Simulation summary

crystal & space group & case & measured & theory & remark & theoretical smallest direct gap [eV] \\
\hline
Al3GaN4 & Pm-3m & at 3 GPa & Al0.75Ga0.25N (alloy, wurtzite, P63mc): band gap = 5.25 eV (film, 300 K, deep-UV photoluminescence) & HSE06@PBE & - & 3.348 \\
rhombohedral ZrSc2PbO6 & R32, no. 155 & under 4 GPa pressure & - & DFT (PBE) & - & 2.274 \\
CuAu-ordered InGaP2 & P-4m2 & - & InGaP2 (alloy, F-43m): band gap = 1.9 eV (295 K) & PW91 & - & 0.948 \\
2H-GaCuO2 & P6_3/mmc, no. 194 & (0001) plane strained biaxially by -1.5%, remaining dimensions unchanged & unstrained GaCuO2 (Pna21): band gap = 1.47 eV (powder, diffuse reflectance absorption edge) & WC & - & 1.715 \\
hexagonal Li3As & P6_3/mmc, no. 194 & - & - & B3PW91 & - & 3.247 \\
3C-SiC & - & ε_biax = +3% in the (001) plane & unstrained SiC (cubic, F-43m): smallest direct gap = 6.0 eV (300 K) & GW (G0W0 from PBE) & - & 5.456 \\
ferroelectric LiNbO3 & R3c & -0.8% uniaxial strain along [0001] & unstrained LiNbO3 (R3c): smallest direct gap = 4.12 eV (optical absorption) & GLLB-SC & - & 6.064 \\
MoSeS & P-6m2 & - & - & GFN1-xTB (tight binding) & doubtful: it relaxed to a cell whose proportions differ from the given one's by over 8% & 0.975 \\
CuPt-ordered Ga0.5Al0.5As & - & - & - & GW (G0W0 from PBEsol) & - & 1.838 \\
monoclinic Zn2Cd2Se3Te & Pm, no. 6 & - & - & hybrid DFT (HSE06) & - & 1.774 \\
tetragonal MgSnO2 & P4mm, no. 99 & - & - & RPBE+D3 & - & 1.873 \\
trigonal SnSi5C6 & P3m1, no. 156 & -4.5% [0001] uniaxial strain & - & HSEsol & - & 3.220 \\
monoclinic GaInAsP & Cm, no. 8 & ε_biax = -2% in the (010) plane & - & HSE06@PBE & - & 0.886 \\
monoclinic Zn2CdSeTe2 & Cm, no. 8 & ε_biax = -1.2% in the (010) plane & - & PBE0@PBE & - & 2.326 \\
PbZrO2Se & P4/mmm & - & - & DFT (PBE) & - & 1.043 \\
trigonal ordered Sc0.5In0.5N & P3m1, no. 156 & ε_biax = +1.5% in the (0001) plane & - & B3LYP & - & 2.895 \\